First-principles data

Crystal & Symmetry & Case & Functional & Remark & Result & experimental value \\
\hline
Hg3SnZnTe5 & R3m, no. 160 & in the unit cell of Pb3SnZnTe5 & GGA-PBEsol & doubtful: a control may not isolate what it is meant to, or may not be quite as described & electronic density of states near the Fermi level (within about 0.2 eV) 0.308 states/eV per atom & - \\
In3TeSeS2 & P-1, no. 2 & P-1 configuration, 60% heteroatomic pairs & GGA-PBEsol & - & E_form -0.45 eV per atom & - \\
Ca3NiMnO6 & R-3c, no. 167 & - & HSE & not the ground state & strong-absorption onset (α = 10 μm⁻¹) 4.892 eV; 589 nm reflectivity 12.15 %; real refractive index (589 nm) 2.070; extinction coefficient at 589 nm 0.000; real refractive index (193 nm) 2.123; extinction coefficient at 193 nm 0.799 & - \\
Hf2Co6B & Fm-3m, no. 225 & - & LDA & - & total magnetic moment per atom 0.00 μB/atom & - \\
Mg2LaZnAs3 & P6_3/mmc, no. 194 & - & r²SCAN & - & calculated minimum direct band gap 1.258 eV & - \\
Cr3WB4 & Pc, no. 7 & (001) biaxial strain, ε = +2.4% & r²SCAN & - & longest W bond length in the first coordination shell 2.327 Å; out-of-plane strain ε_⊥ for the (001) orientation -1.363 % & - \\
NiGe2 & C2/m & - & LDA & - & electronic density of states near the Fermi level (within about 0.2 eV) 0.331 states/eV per atom & - \\
rock-salt YSb & Fm-3m & - & PET-MAD-S 1.6 (machine-learned potential) & - & volume 29.8 Å3/atom & volume = 29.28 Å³/atom (diffraction) \\
Mg2CdHg2Te5 & C222_1, no. 20 & - & r2SCAN+rVV10 & - & E_form -0.57 eV per atom & - \\
BaSrZr2O6 & Pmma, no. 51 & Pmma configuration, 67% heteroatomic pairs & LAK & doubtful: it includes the strain energy of another functional's geometry & E − E(Imm2 ordering) 2.240 meV atom⁻¹ & - \\
BiV2F9 & P321, no. 150 & - & PET-OMat-S (machine-learned potential) & doubtful: it relaxed to a cell whose proportions differ from the given one's by over 8% & volume 17.1 Å3/atom & - \\
SrCuO2 & Cmcm & -3.6% uniaxial strain along [001] & r²SCAN & - & volume 14.1 Å3/atom & - \\
CaPt2ZnGe & P4/nmm & - & r²SCAN & - & electronic density of states near the Fermi level (within about 0.2 eV) 0.450 states/eV per atom; elastic stiffness coefficient c11 135.7 GPa; elastic stiffness coefficient c12 75.55 GPa; elastic stiffness coefficient c13 108.9 GPa; elastic stiffness coefficient c33 186.2 GPa; elastic stiffness coefficient c44 39.33 GPa & - \\
PbRuO3 & P2_1/m, no. 11 & under 8 GPa pressure & r2SCANh & - & calculated minimum direct band gap 1.011 eV & - \\
Ti4MnPd3 & P4/mmm, no. 123 & - & GGA-PBEsol & - & volume 14.5 Å3/atom & - \\
MgSnP2O8 & C2/m, no. 12 & (010) biaxial strain, ε = +0.5% & MACE-MPA-0 (machine-learned potential) & - & volume 12.1 Å3/atom & - \\
Zn3STe2 & P3m1, no. 156 & - & evGW0@PBEsol & - & calculated minimum direct band gap 1.298 eV & - \\
Mg3MnN2O & P4/mmm, no. 123 & - & r²SCAN & - & total magnetic moment per atom 0.45 μB/atom & - \\
Sn6S2PoTe3 & C2/m, no. 12 & - & r²SCAN & - & volume 30.3 Å3/atom & - \\
PtCoNi2Al4 & Amm2 & - & GGA-PBEsol & - & volume 12.3 Å3/atom & - \\
α-tin selenide & Pnma, no. 62 & +1.5% [001] uniaxial strain & r2SCAN+rVV10 & - & longest Se bond length in the first coordination shell 2.768 Å; average transverse strain -0.462 % & - \\
V15Cr & Cmmm, no. 65 & - & r²SCAN & - & lattice constant a 5.948 Å; b-axis lattice constant 8.421 Å; lattice parameter c 8.398 Å; ρ 6.444 g/cm³; ⟨d_NN⟩ 2.547 Å & - \\
MoIrCu2Al2 & Fmm2, no. 42 & - & PET-OMat-S (machine-learned potential) & - & volume 14.1 Å3/atom & - \\
HgCdSeTe & Fmm2, no. 42 & - & Stillinger-Weber (force field) & - & volume 30.8 Å3/atom & - \\
MoPd2 & Immm, no. 71 & - & EAM (force field) & - & volume 15.8 Å3/atom & - \\
La6PAs5 & C2/m, no. 12 & [001]–[010] shear strain: +1.5% & BEEF-vdW & - & electronic density of states near the Fermi level (within about 0.4 eV) 0.136 states/eV per atom; ΔE vs. the undeformed cell 0.849 meV atom⁻¹; shearing stress 0.608 GPa & - \\
fergusonite lutetium niobate & - & - & MACE-MPA-0 (machine-learned potential) & - & volume 12.2 Å3/atom & - \\
TiRhPtCu & Pmmm, no. 47 & under 6 GPa pressure & HISS & - & calculated band gap 0.00 eV & - \\
Pb3Hg3S4Te2 & P3m1, no. 156 & - & r²SCAN & - & volume 34.1 Å3/atom & - \\
Cs3TaSe4 & I-42m, no. 121 & - & HSE & - & ρ 3.619 g/cm³; ⟨d_NN⟩ 2.842 Å; lattice constant a 7.626 Å; lattice parameter c 14.13 Å; mean first-shell distance ⟨R⟩ for the Se site 2.396 Å & - \\
V3Co & Pm-3n & +2% uniaxial strain along [110] & PET-OMat-S (machine-learned potential) & - & volume 12.6 Å3/atom & - \\
Hf6ZrTiN2 & P4/mmm, no. 123 & - & SevenNet-l3i5 (machine-learned potential) & - & E_form -0.72 eV per atom & - \\